orthorhombic InSc2Hf6 (space group Immm, orthorhombic) was studied in r2SCAN, where its N(E) within ~0.4 eV of E_F equals 1.071 states/eV per atom, its ω_max(Γ) of the simulation cell equals 209.3 cm-1 and its formation energy referenced to the I4/mmm phases of Sc8In and Hf8In equals 29.96 meV/atom. CuGePS (space group R3m) (+3.38% shear strain between [1-100] and [11-20]) was studied in HISS (remark: doubtful), where its calculated energy gap equals 0.75 eV. Within PET-OMat-S (machine-learned potential), Fe5Al4Si (space group P4/mmm) (-3% biaxial strain in the (110) plane) is found to have a volume of 11.1 A^3/atom. rhombohedral ordered Mg0.8Zn0.2Se (space group R3m, rhombohedral) was studied in HSE06, where its calculated E_g (direct) equals 2.987 eV, its directionally averaged hole effective mass (harmonic mean) equals 0.529 mₑ, its Voigt–Reuss–Hill shear modulus equals 18.96 GPa, its E_VRH equals 50.60 GPa, its elastic stiffness coefficient c11 equals 81.75 GPa and its elastic stiffness coefficient c12 equals 37.77 GPa. orthorhombic ordered Ga0.2Al0.8N (space group Immm, orthorhombic) (-1.5% strain applied along the [010] axis) was studied in r2SCAN, where its total energy per atom referenced to zero strain equals 2.222 meV/atom and its uniaxial stress (+ tensile, − compressive) equals -5.565 GPa. Within r2SCAN, tetragonal MgSrBa2O (space group P4/mmm, tetragonal) is found to have a volume of 33.4 A^3/atom. Within DSH, KAlTe2 (space group C2) is found to have a calculated energy gap of 3.80 eV. Within LAK, Cd3HgSSe2Te (space group Cm) (remark: doubtful: it includes the strain energy of another functional's geometry) is found to have a formation energy referenced to the I-42m phases of Cd4SSe2Te and Hg4SSe2Te of 1.967 meV/atom. cubic MgCa3 (space group Pm-3m, cubic) was studied in r2SCAN, where its N(E) within ~0.2 eV of E_F equals 1.055 states/eV per atom. Within HSE06, rhombohedral ZnBeSe2 (space group R3m, rhombohedral) is found to have a calculated energy gap of 3.34 eV. tetragonal Al2CuZr (space group P4/mmm, tetragonal) was studied in AM05, where its N(E) within ~0.2 eV of E_F equals 0.390 states/eV per atom and its mean Fermi velocity ⟨v_F⟩ equals 5.482 10⁵ m/s. tetragonal GaInZrTi (space group P4mm, tetragonal) was studied in TPSS, where its formation energy equals -0.42 eV/atom. FrAgF5 (space group C2/m) (+2% biaxial strain in the (010) plane) was studied in HISS, where its calculated energy gap equals 0.00 eV. trigonal InLiCs2Cl6 (space group P-3m1, trigonal) (-0.75% strain applied along the [1-100] axis) was studied in HSE06 (remark: without LO-TO splitting), where its highest phonon wavenumber at q = 0 (without LO–TO splitting) equals 325 cm-1. Measurements on unstrained InLiCs2Cl6 (R-3m) find a highest zone-centre phonon of 321 cm⁻¹ (powder, Raman). Within TM, AgSeO3 (space group P21/m) is found to have a calculated E_g (direct) of 1.184 eV. Within GW (G₀W₀@PBE), orthorhombic CaHN (space group Pnma, orthorhombic) is found to have a calculated energy gap of 3.66 eV. orthorhombic Ni4PtMn (space group Cmmm, orthorhombic) (-1.5% strain applied along the [100] axis) was studied in r2SCAN+rVV10, where its net magnetization equals 1.16 μ_B/atom. tetragonal AlNiGe (space group P4/nmm, tetragonal) was studied in r2SCAN, where its N(E) within ~0.2 eV of E_F equals 0.334 states/eV per atom, its Drude ħω_p (rms average over x, y and z) equals 5.299 eV, its bare in-plane plasma frequency ω_p,ab equals 5.811 eV, its unscreened plasma frequency along c equals 4.087 eV, its orientation-averaged ρλ product equals 12.19 10⁻¹⁶ Ω m² and its in-plane ρλ product equals 10.32 10⁻¹⁶ Ω m². Within MS0, ZnGe (space group C2/m) (remark: doubtful: it includes the strain energy of another functional's geometry) is found to have a formation energy of 0.17 eV/atom. Within HSE06, tetragonal SnPbIn2Rb2 (space group P4mm, tetragonal) (sheared by +1.8% between the [001] and [110] axes) is found to have a total energy per atom referenced to zero strain of 0.253 meV/atom and a shearing stress of 0.122 GPa. Within vdW-DF3-opt2, cubic RuYNaH6 (space group F-43m, cubic) ((111)-plane biaxial strain: -1.6%) is found to have a total energy per atom referenced to zero strain of 2.451 meV/atom and a mean biaxial stress (tension positive) of -2.542 GPa. tetragonal Ga2AgV (space group P4/mmm, tetragonal) was studied in PBEsol, where its volume equals 14.8 A^3/atom. BaNiZn (space group P63/mmc) was studied in MACE-MPA-0 (machine-learned potential), where its formation energy equals -0.09 eV/atom. Cs5Rb3Te4 (space group Pm) was studied in r2SCAN, where its directionally averaged hole effective mass (harmonic mean) equals 1.442 mₑ, its ω_max(Γ) of the simulation cell equals 92.80 cm-1 and its formation energy referenced to the Pnma phases of Cs2Te and Rb2Te equals -0.275 meV/atom.